r2SCAN run on BaMgO2 (space group P3121) finished: position of the strongest Raman peak = 165 cm⁻¹, percentage of the total Raman spectral area in the strongest line = 18, Raman scattering efficiency of the most intense mode = 26 ×10⁻⁹ per cm per sr, differential Raman cross section per unit volume summed over all lines = 150 ×10⁻⁹ per cm per sr, average electronic contribution to the dielectric constant = 3.40
r2SCAN run on δ-BiB3O6 finished: position of the strongest Raman peak = 100 cm⁻¹, percentage of the total Raman spectral area in the strongest line = 23, Raman scattering efficiency of the most intense mode = 140 ×10⁻⁹ per cm per sr, differential Raman cross section per unit volume summed over all lines = 610 ×10⁻⁹ per cm per sr, average electronic contribution to the dielectric constant = 4.15; vs experiment: BiB3O6 (monoclinic, C2): electronic permittivity = 3.3 (single crystal, along c, 300 K, polarized IR reflectivity)
r2SCAN+rVV10 and r2SCAN run on Ag2MgSiSe4 (space group I-42m) finished: position of the strongest Raman peak = 221 cm⁻¹, percentage of the total Raman spectral area in the strongest line = 45, Raman scattering efficiency of the most intense mode = 1800 ×10⁻⁹ per cm per sr, differential Raman cross section per unit volume summed over all lines = 3900 ×10⁻⁹ per cm per sr, average electronic contribution to the dielectric constant = 6.26
r2SCAN run on AgCu2PS4 (space group Pmn21) finished: position of the strongest Raman peak = 384 cm⁻¹, percentage of the total Raman spectral area in the strongest line = 46, Raman scattering efficiency of the most intense mode = 8900 ×10⁻⁹ per cm per sr, differential Raman cross section per unit volume summed over all lines = 19000 ×10⁻⁹ per cm per sr, average electronic contribution to the dielectric constant = 7.81
r2SCAN run on ZnP2 (space group Pna21) finished: position of the strongest Raman peak = 422 cm⁻¹, percentage of the total Raman spectral area in the strongest line = 26, Raman scattering efficiency of the most intense mode = 710 ×10⁻⁹ per cm per sr, differential Raman cross section per unit volume summed over all lines = 2800 ×10⁻⁹ per cm per sr, average electronic contribution to the dielectric constant = 8.94
r2SCAN run on La4Zr3O12 (space group P1) finished: position of the strongest Raman peak = 68 cm⁻¹, percentage of the total Raman spectral area in the strongest line = 12, Raman scattering efficiency of the most intense mode = 100 ×10⁻⁹ per cm per sr, differential Raman cross section per unit volume summed over all lines = 860 ×10⁻⁹ per cm per sr, average electronic contribution to the dielectric constant = 4.44
r2SCAN+rVV10 and r2SCAN run on Ba4In2Te2S5 (space group P4/mbm) finished: position of the strongest Raman peak = 164 cm⁻¹, percentage of the total Raman spectral area in the strongest line = 16, Raman scattering efficiency of the most intense mode = 750 ×10⁻⁹ per cm per sr, differential Raman cross section per unit volume summed over all lines = 4700 ×10⁻⁹ per cm per sr, average electronic contribution to the dielectric constant = 5.83
r2SCAN+rVV10 and r2SCAN run on Ga2TeSeS (space group Cc) finished: position of the strongest Raman peak = 161 cm⁻¹, percentage of the total Raman spectral area in the strongest line = 34, Raman scattering efficiency of the most intense mode = 2400 ×10⁻⁹ per cm per sr, differential Raman cross section per unit volume summed over all lines = 7000 ×10⁻⁹ per cm per sr, average electronic contribution to the dielectric constant = 6.92
r2SCAN+rVV10 and r2SCAN run on β-GaSe (space group P63/mmc) finished: position of the strongest Raman peak = 135 cm⁻¹, percentage of the total Raman spectral area in the strongest line = 76, Raman scattering efficiency of the most intense mode = 3800 ×10⁻⁹ per cm per sr, differential Raman cross section per unit volume summed over all lines = 5000 ×10⁻⁹ per cm per sr, average electronic contribution to the dielectric constant = 6.79; vs experiment: electronic permittivity = 7.44 (hexagonal, in the basal plane)
r2SCAN run on LiBeN2H5F4 (space group Pna21) finished: position of the strongest Raman peak = 3193 cm⁻¹, percentage of the total Raman spectral area in the strongest line = 22, Raman scattering efficiency of the most intense mode = 37 ×10⁻⁹ per cm per sr, differential Raman cross section per unit volume summed over all lines = 170 ×10⁻⁹ per cm per sr, average electronic contribution to the dielectric constant = 2.02
r2SCAN+rVV10 and r2SCAN run on Cd8Te7Se (space group F-43m) finished: position of the strongest Raman peak = 107 cm⁻¹, percentage of the total Raman spectral area in the strongest line = 32, Raman scattering efficiency of the most intense mode = 170 ×10⁻⁹ per cm per sr, differential Raman cross section per unit volume summed over all lines = 530 ×10⁻⁹ per cm per sr, average electronic contribution to the dielectric constant = 7.42
r2SCAN run on Na5Tb4Si4O16F (space group I-4) finished: position of the strongest Raman peak = 855 cm⁻¹, percentage of the total Raman spectral area in the strongest line = 25, Raman scattering efficiency of the most intense mode = 29 ×10⁻⁹ per cm per sr, differential Raman cross section per unit volume summed over all lines = 110 ×10⁻⁹ per cm per sr, average electronic contribution to the dielectric constant = 2.97
r2SCAN run on Zn3InGaO6 (space group R3m) finished: position of the strongest Raman peak = 638 cm⁻¹, percentage of the total Raman spectral area in the strongest line = 29, Raman scattering efficiency of the most intense mode = 46 ×10⁻⁹ per cm per sr, differential Raman cross section per unit volume summed over all lines = 160 ×10⁻⁹ per cm per sr, average electronic contribution to the dielectric constant = 4.12
r2SCAN run on spinel ZnSc2S4 finished: position of the strongest Raman peak = 214 cm⁻¹, percentage of the total Raman spectral area in the strongest line = 83, Raman scattering efficiency of the most intense mode = 920 ×10⁻⁹ per cm per sr, differential Raman cross section per unit volume summed over all lines = 1100 ×10⁻⁹ per cm per sr, average electronic contribution to the dielectric constant = 6.79
r2SCAN run on Ca4Mg4Fe3H22 (space group P-43m) finished: position of the strongest Raman peak = 1833 cm⁻¹, percentage of the total Raman spectral area in the strongest line = 38, Raman scattering efficiency of the most intense mode = 340 ×10⁻⁹ per cm per sr, differential Raman cross section per unit volume summed over all lines = 900 ×10⁻⁹ per cm per sr, average electronic contribution to the dielectric constant = 4.35
r2SCAN+rVV10 and r2SCAN run on CdZn3Se4 (space group P-4m2) finished: position of the strongest Raman peak = 234 cm⁻¹, percentage of the total Raman spectral area in the strongest line = 29, Raman scattering efficiency of the most intense mode = 47 ×10⁻⁹ per cm per sr, differential Raman cross section per unit volume summed over all lines = 160 ×10⁻⁹ per cm per sr, average electronic contribution to the dielectric constant = 6.46
r2SCAN run on triclinic Mg2B2O5 finished: position of the strongest Raman peak = 846 cm⁻¹, percentage of the total Raman spectral area in the strongest line = 33, Raman scattering efficiency of the most intense mode = 12 ×10⁻⁹ per cm per sr, differential Raman cross section per unit volume summed over all lines = 36 ×10⁻⁹ per cm per sr, average electronic contribution to the dielectric constant = 2.69
r2SCAN run on K4Al3Si3O12Cl sodalite finished: position of the strongest Raman peak = 410 cm⁻¹, percentage of the total Raman spectral area in the strongest line = 29, Raman scattering efficiency of the most intense mode = 6.0 ×10⁻⁹ per cm per sr, differential Raman cross section per unit volume summed over all lines = 21 ×10⁻⁹ per cm per sr, average electronic contribution to the dielectric constant = 2.20
r2SCAN run on ZnGa2O4 (space group Imma) finished: position of the strongest Raman peak = 722 cm⁻¹, percentage of the total Raman spectral area in the strongest line = 35, Raman scattering efficiency of the most intense mode = 31 ×10⁻⁹ per cm per sr, differential Raman cross section per unit volume summed over all lines = 89 ×10⁻⁹ per cm per sr, average electronic contribution to the dielectric constant = 4.01; vs experiment: ZnGa2O4 (Fd-3m): electronic permittivity = 3.78 (single crystal, infrared ellipsometry)
r2SCAN+rVV10 and r2SCAN run on GeP2Se6 (space group R3) finished: position of the strongest Raman peak = 154 cm⁻¹, percentage of the total Raman spectral area in the strongest line = 57, Raman scattering efficiency of the most intense mode = 43000 ×10⁻⁹ per cm per sr, differential Raman cross section per unit volume summed over all lines = 75000 ×10⁻⁹ per cm per sr, average electronic contribution to the dielectric constant = 9.81
r2SCAN+rVV10 and r2SCAN run on Al5Sb3Se3 (space group Pmm2) finished: position of the strongest Raman peak = 93 cm⁻¹, percentage of the total Raman spectral area in the strongest line = 55, Raman scattering efficiency of the most intense mode = 2500 ×10⁻⁹ per cm per sr, differential Raman cross section per unit volume summed over all lines = 4500 ×10⁻⁹ per cm per sr, average electronic contribution to the dielectric constant = 7.40
r2SCAN run on CuMg2GaS4 (space group I-42m) finished: position of the strongest Raman peak = 279 cm⁻¹, percentage of the total Raman spectral area in the strongest line = 39, Raman scattering efficiency of the most intense mode = 1200 ×10⁻⁹ per cm per sr, differential Raman cross section per unit volume summed over all lines = 3100 ×10⁻⁹ per cm per sr, average electronic contribution to the dielectric constant = 5.21
r2SCAN run on CaBi2HfO6 (space group R3) finished: position of the strongest Raman peak = 72 cm⁻¹, percentage of the total Raman spectral area in the strongest line = 31, Raman scattering efficiency of the most intense mode = 1000 ×10⁻⁹ per cm per sr, differential Raman cross section per unit volume summed over all lines = 3200 ×10⁻⁹ per cm per sr, average electronic contribution to the dielectric constant = 5.02
r2SCAN run on Zr2TiSnO8 (space group P2) finished: position of the strongest Raman peak = 401 cm⁻¹, percentage of the total Raman spectral area in the strongest line = 17, Raman scattering efficiency of the most intense mode = 210 ×10⁻⁹ per cm per sr, differential Raman cross section per unit volume summed over all lines = 1200 ×10⁻⁹ per cm per sr, average electronic contribution to the dielectric constant = 4.93